First-principles data

Mg1 O2 Zn1(11-20) slab (R3m), slab thickness = 8.2 Å by HSE06@PBE -> computed direct band gap 3.690 eV [observed: Mg1 O2 Zn1 (alloy, P63mc): band gap = 4.5 eV (film)]
Mo1 S6 Ti1 W1 (P3m1) by r2SCAN+D3(BJ) -> a 3.218 angstrom, length of lattice vector c 18.22 angstrom
MgZnSe2 (P3m1) by PBE0@PBE -> computed electronic band gap 3.37 eV
Ge1 O4 Si1(1 0 0) slab (Pmn21), slab thickness = 5.6 Å by rigid-ion Morse (force field) -> surface energy 1.26 J/m²
Mo1 Se8 W3 (P-6m2), I_Se (site 1 of 4), 1 of 24 replaced by PBE0 -> computed maximum gap around the Fermi energy 0.621 eV, computed highest occupied to lowest unoccupied eigenvalue gap 0.000 eV
Cd1 Hg1 S1 Te1 (R3m) by PBEsol -> a 4.358 angstrom, length of lattice vector c 21.46 angstrom, theoretical density 6.669 g/cc, nearest-neighbor distance averaged over all atoms 2.613 angstrom, separation of the closest pair of atoms 2.544 angstrom
C1 Hf3 N3 Ti1 (Cm) by r2SCAN -> computed electronic band gap 0.00 eV
Bi1 Ge1 Sb1 Te4 (R3m) by rVV10 -> V/N 33.4 Å³/atom